K$_{3}$BaSbTe (space group Pmma, orthorhombic); r2SCAN+rVV10, at 300 K with vibrations; mean atomic volume at T = 300 K (r²SCAN, lattice vibrations included) 38.59 Å3/atom
TmNiSn (space group Pnma, orthorhombic); r2SCAN, at 300 K with vibrations; mean atomic volume at T = 300 K (r²SCAN, lattice vibrations included) 19.69 Å3/atom
Li$_{5}$NdB$_{16}$O$_{28}$ (space group P1, triclinic); r2SCAN, at 300 K with vibrations; mean atomic volume at T = 300 K (r²SCAN, lattice vibrations included) 9.76 Å3/atom
K$_{2}$LiGaBi$_{2}$ (space group Ibam, orthorhombic); r2SCAN+rVV10, at 300 K with vibrations; mean atomic volume at T = 300 K (r²SCAN, lattice vibrations included) 32.06 Å3/atom
LiBaF3 (space group Pm-3m); r2SCAN, at 300 K with vibrations; mean atomic volume at T = 300 K (r²SCAN, lattice vibrations included) 13.01 Å3/atom
NbNiB$_{2}$ (space group Pnma, orthorhombic); r2SCAN, at 300 K with vibrations; mean atomic volume at T = 300 K (r²SCAN, lattice vibrations included) 9.65 Å3/atom
TmNi2Sn (space group Fm-3m, #225); r2SCAN, at 300 K with vibrations; mean atomic volume at T = 300 K (r²SCAN, lattice vibrations included) 16.34 Å3/atom
MgIrSn (space group F-43m, cubic); r2SCAN, at 300 K with vibrations; mean atomic volume at T = 300 K (r²SCAN, lattice vibrations included) 20.40 Å3/atom
KMgBS$_{3}$ (space group P2$_{1}$3, cubic); r2SCAN, at 300 K with vibrations; mean atomic volume at T = 300 K (r²SCAN, lattice vibrations included) 24.62 Å3/atom
Nd$_{3}$Gd(BO$_{3}$)$_{4}$ (space group P1, triclinic); r2SCAN, at 300 K with vibrations; mean atomic volume at T = 300 K (r²SCAN, lattice vibrations included) 12.27 Å3/atom
Ca$_{2}$Ir$_{3}$Al$_{9}$ (space group Cmcm, orthorhombic); r2SCAN, at 300 K with vibrations; mean atomic volume at T = 300 K (r²SCAN, lattice vibrations included) 17.02 Å3/atom; vs experiment: volume = 16.87 Å³/atom (293 K, diffraction)
Sr$_{2}$ZnSi$_{2}$O$_{7}$ (space group P-42$_{1}$m, tetragonal); r2SCAN, at 300 K with vibrations; mean atomic volume at T = 300 K (r²SCAN, lattice vibrations included) 13.96 Å3/atom